Calculated properties

formula & symmetry & case & method & remark & result & lab value \\
\hline
CuP$_{2}$WSe$_{6}$ & C2, no. 5 & - & rev-vdW-DF2 & doubtful: a missing or small moment may come from starting with too little spin, or none & density of states within about 0.2 eV of the Fermi level 0.585 states/eV per atom & - \\
In$_{8}$P$_{3}$Sb$_{5}$ & C222, no. 21 & - & GGA-PBEsol & - & volume 24.2 Å³ per atom & - \\
Li2SnGeO4 & Cm & - & GGA-PBEsol & - & electron effective mass 0.63 electron masses & - \\
Ag$_{2}$Cu$_{4}$Au$_{3}$Sn$_{3}$ & P3m1, no. 156 & - & BLYP & - & density of states within about 0.4 eV of the Fermi level 0.240 states/eV per atom & - \\
MnPdN$_{2}$ & I$\bar{4}$2d, no. 122 & -3.6% strain applied along the [100] axis & GGA-PBEsol & - & density of states within about 0.2 eV of the Fermi level 0.711 states/eV per atom; energy relative to the unstrained cell 3.264 meV/atom; uniaxial stress, positive in tension -3.098 GPa & - \\
Au4MnS4 & I-42m & - & GGA-PBEsol & without LO-TO splitting & highest zone-center phonon 269 cm⁻¹ & - \\
Sn$_{5}$Pb$_{4}$Si & Cm, no. 8 & - & GGA-PBEsol & - & calculated band gap 0.00 eV & - \\
Zr$_{2}$Pt$_{6}$B & Fm$\bar{3}$m, no. 225 & - & GAM & - & formation energy -0.64 eV per atom & - \\
vacancy-ordered double perovskite Cs2PtCl6 & Fm-3m & +1.6% uniaxial strain along [110] & vdW-DF3-opt1 & - & energy relative to the unstrained cell 0.405 meV/atom; uniaxial stress, positive in tension 0.339 GPa & - \\
Zr$_{2}$BN & Cmcm, no. 63 & - & PET-OMat-S (machine-learned potential) & - & bulk modulus 196 GPa & - \\
AlSr$_{2}$NbO$_{6}$ & P4/mmm, no. 123 & - & AM05 & - & electron effective mass 0.39 electron masses & - \\
carbon dioxide & P4$_{2}$/mnm, no. 136 & P41212 before optimization & DFT-LDA & - & volume 12.3 Å³ per atom & CO2 (Pa-3): volume 14.82 Å³/atom (150 K, diffraction) \\
Co$_{2}$Al$_{3}$ & I4/mmm, no. 139 & at 3 GPa & DFT-LDA & - & volume 11.5 Å³ per atom & - \\
Sc3AlSe3S3 & R3 & - & MS0 & - & electron effective mass 0.92 electron masses & - \\
Ti3TaTl2C2 & P3m1 & at 4.5 GPa & optB86b-vdW & - & calculated band gap 0.00 eV & - \\
strontium hexafluoroplumbate(IV) & R$\bar{3}$, no. 148 & - & r2SCAN meta-GGA & - & bulk modulus 52 GPa & - \\
Li$_{7}$TaO$_{6}$ & R3, no. 146 & - & GGA-PBEsol & - & volume 9.2 Å³ per atom & - \\
C$_{21}$H$_{12}$OSe$_{2}$ & P2/c, no. 13 & - & rVV10 & - & formation energy -0.03 eV per atom & - \\
PtPd$_{3}$Ni$_{4}$ & I4/mmm, no. 139 & (001) biaxial strain, ε = -1.5% & PBEsol+DMFT & - & largest lasting moment of a d shell in the paramagnet 0.468 μB; largest instantaneous moment of a d shell 1.054 μB; mass enhancement of the quasiparticles 2.125 & - \\
Cd$_{4}$HgSe$_{2}$Te$_{3}$ & R3m, no. 160 & at 4 GPa & GGA-PBEsol & - & volume 29.6 Å³ per atom & - \\
MnFe$_{3}$PdNi$_{3}$ & Imm2, no. 44 & - & SevenNet-l3i5 (machine-learned potential) & - & volume 12.2 Å³ per atom & - \\
Cd$_{2}$Mg$_{6}$S$_{5}$Te$_{3}$ & P3m1, no. 156 & (0001) biaxial strain, ε = -0.5% & GGA-PBEsol & - & electron effective mass 0.21 electron masses & - \\
rutile magnesium difluoride & P4$_{2}$/mnm, no. 136 & (110) biaxial strain, ε = +2% & r2SCAN meta-GGA & - & lattice constant a 4.652 Å; lattice constant c 3.107 Å; density 3.079 g/cm³; mean distance to the nearest neighbour 1.996 Å; shortest distance from F to its first shell of neighbours 1.973 Å; longest distance from F to its first shell of neighbours 2.031 Å & unstrained MgF2 (P42/mnm): density 3.148 g/cm³ (theoretical density); unstrained MgF2 (rutile, P42/mnm): a = 4.62, c = 3.05 Å \\
SrSnN$_{2}$O$_{8}$ & C2/m, no. 12 & - & GGA-PBEsol & - & electron effective mass 0.64 electron masses & - \\